| crystal | symmetry | system | functional | remark | result | measured |
|---|---|---|---|---|---|---|
| YScCu2Ga2 | P-3m1, No. 164 | P = 3 GPa | DFT (r2SCAN) | - | unit cell dimension a 4.225 Å; length of lattice vector c 6.695 Å; volumetric mass density 6.425 g/cc; mean nearest-neighbour distance 2.610 Å | - |
| Rb2ZrClBr5 | I4mm | - | r²SCAN+rVV10+SOC | - | average volume per atom 32.3 Å³/atom | - |
| CsScS2 | P63/mmc, No. 194 | - | DFT (LDA) | - | compression modulus 56 GPa | - |
| Y2AgAuTe | Amm2 | - | r²SCAN-L | - | average volume per atom 26.6 Å³/atom | - |
| Cs3F2Cl | P-3m1, No. 164 | - | SevenNet-0+D3(BJ) (machine-learned potential) | without LO-TO splitting | highest-frequency Γ mode without LO–TO splitting 199 cm-1 | - |
| TiTaPtAl5 | P4/mmm, No. 123 | - | optB88-vdW | doubtful: it includes the strain energy of another functional's geometry | E_f -0.38 eV atom⁻¹ | - |
| Ta5Mo3 | Cmmm, No. 65 | - | r²SCAN+SOC | - | DOS near EF (about ±0.2 eV) 0.843 states/eV per atom | - |
| lithium orthothiophosphate (Li3PS4) | P-43m, No. 215 | - | hybrid DFT (HSE06) | - | E_f -1.05 eV atom⁻¹ | - |
| Al2CTe | I-42d | - | DFT (PBEsol) | - | compression modulus 94 GPa | - |
| PtNiSi | P3m1 | - | DFT (PBEsol) | - | calculated band gap Eg 0.00 eV | PtNiSi (P-62m): band gap 0 eV (metallic, no gap) |
| GaNbF6 | Fm-3m, No. 225 | - | DFT (PBEsol) | - | calculated band gap Eg 3.07 eV | - |
| Mo3Co | Cmmm, No. 65 | - | DFT (r2SCAN) | - | E_f 0.15 eV atom⁻¹ | - |
| TlPbTeCl | R3m, No. 160 | - | DFT (r2SCAN) | - | average volume per atom 34.7 Å³/atom | - |
| AlBNAs | R3m, No. 160 | (11-20)-plane biaxial strain: -3% | hybrid DFT (HSE06) | - | calculated band gap Eg 0.73 eV | - |
| ordered PbSnSeS0.5Te0.5 | Pmmm, No. 47 | - | MACE-MPA-0 (machine-learned potential) | - | E_f -0.45 eV atom⁻¹ | - |
| SrCdO2 | Pnma, No. 62 | - | DFT (PBEsol) | doubtful | mean electronic dielectric constant ε∞ 5.172; long-wavelength refractive index n∞ averaged over polarisation directions 2.274 | - |
| MgAgAsO4 | Cmcm, No. 63 | - | MS-B86bl | doubtful: it includes the strain energy of another functional's geometry | E_f -1.34 eV atom⁻¹ | - |
| LaAuZn2Sn | I4mm, No. 107 | - | SG4 | - | DOS near EF (about ±0.2 eV) 0.413 states/eV per atom | - |
| Mg3HgS4 | P-43m | - | DFT (PBEsol) | - | Poisson's ratio (Hill) 0.365; longitudinal wave velocity of the polycrystalline aggregate 4.771 km/s; polycrystalline shear wave velocity 2.201 km/s; Debye temperature from elastic wave velocities 258.9 K | - |
| Sc2GaN3 | P21/m, No. 11 | - | AK13 | - | calculated Eg (direct) 1.514 eV | - |
| Ga2AlBP4 | R3m, No. 160 | - | hybrid DFT (HSE06) | - | calculated band gap Eg 1.65 eV | - |
| Hf2ZrTiN4 | P3m1 | - | vdW-DF3-opt2 | - | DOS near EF (about ±0.2 eV) 0.290 states/eV per atom | - |
| SrTiF5 | C2/c | at 6 GPa | evGW0@r²SCAN | - | calculated band gap Eg 4.67 eV | - |
| KLaSe2 | R-3m, No. 166 | - | PET-OMat-S (machine-learned potential) | without LO-TO splitting | highest-frequency Γ mode without LO–TO splitting 163 cm-1 | - |
| MgTi2Rh3 | P4/mmm, No. 123 | - | hybrid DFT (HSE06) | - | min. optical phonon freq. at Γ (imag. as negative) 101.1 cm-1 | - |
| ordered In1.5Al0.5S3 | Cm, No. 8 | +3.6% shear deformation between [100] and [010] | r²SCAN+D3(BJ) | without LO-TO splitting | highest-frequency Γ mode without LO–TO splitting 545 cm-1 | - |
| Y4Au3Li | P4/mmm, No. 123 | - | AM05 | - | DOS near EF (about ±0.2 eV) 0.694 states/eV per atom | - |
| KInSiGeO6 | C2 | - | DFT (r2SCAN) | - | ω_max(Γ) of the simulation cell 987.1 cm-1; ΔH_mix relative to KInGe2O6 (C2/c) and KInSi2O6 (C2/c) 3.998 meV per atom | - |
| Mg2RuPtCu4 | I4/mmm, No. 139 | - | DFT (r2SCAN) | - | DOS near EF (about ±0.2 eV) 0.310 states/eV per atom; spin polarization near the Fermi level -9.97 %; largest single-site spin moment (m_max) 0.983 Bohr magnetons | - |
| Cs2PbZnF6 | Fm-3m, No. 225 | - | DFT (r2SCAN) | - | calculated Eg (direct) 5.475 eV | - |
| CaPtTe | I41md | - | DFT (PBEsol) | - | min. optical phonon freq. at Γ (imag. as negative) 22.32 cm-1 | - |
| Ag2GeS2Te | Cmc21, No. 36 | +3% shear deformation between [010] and [001] | DFT (r2SCAN) | without LO-TO splitting | highest-frequency Γ mode without LO–TO splitting 394 cm-1 | - |